Calculated properties

formula  space group  case  theory  remark  result  experiment
TiS2  P63/mmc  -  LDA (VWN)  -  density of states within about 0.2 eV of the Fermi level 0.438 states/eV per atom  -
Cs2LiInCl6  No. 225  using the Cs2LiFeCl6 cell parameters  LDA  doubtful  hole mass (harmonic mean over directions) 1.253 m_e  -
K4TlInCl6  C2/m  +1% biaxial strain in the (010) plane  PET-OMAD-S (machine-learned potential)  -  volume 31.1 Å³ per atom  -
RbLiCdSe2  No. 119  -  r2SCAN  -  hole mass (harmonic mean over directions) 0.636 m_e; shear modulus (Hill average) 13.25 GPa; Young's modulus (Hill average) 33.70 GPa; elastic constant C11 57.86 GPa; elastic constant C12 8.68 GPa  -
Ba2LuRuO6  Fm-3m  started as P-1  PBEsol  not the ground state; doubtful: differences from other cells or methods may come from unequal k-meshes, smearings or other settings  largest spin moment on one atom 1.830 μB  ordered moment 2.06 μB (powder, for Ru, neutron diffraction)
RbAu2PSe4  No. 23  +0.75% biaxial strain parallel to (001)  MVS  -  mean electron effective mass 0.82 electron masses  -
HgInPTe  R3m  -  r2SCAN  -  density 6.532 g/cm³; mean distance to the nearest neighbour 2.604 Å; lattice constant a 4.347 Å; lattice constant c 22.09 Å; mean distance from the Te site to its 4 nearest neighbours 2.836 Å  -
PbSiO3  No. 221  -  PBEsol  -  volume 10.2 Å³ per atom  PbSiO3 (P2/c): volume 14.79 Å³/atom (diffraction)
SiC2N4  No. 224  +3.6% biaxial strain parallel to (111)  HSE06  doubtful: two programs disagree under PBEsol  energy relative to the unstrained cell 5.334 meV/atom  -
SrLiTeF  No. 129  -  PET-MAD-S 1.6+D3(BJ) (machine-learned potential)  -  elastic constant C44 32.43 GPa; Poisson's ratio (Hill average) 0.235; longitudinal speed of sound in a polycrystal 4.230 km/s; transverse speed of sound in a polycrystal 2.490 km/s; elastic Debye temperature 295.1 K  -
TaRh  R-3m  -  PET-MAD-S 1.6 (machine-learned potential)  -  bulk modulus 216 GPa  -
Cd5S4Se  I4/m  -2% uniaxial strain along [001]  PBEsol  -  volume 19.9 Å³ per atom  -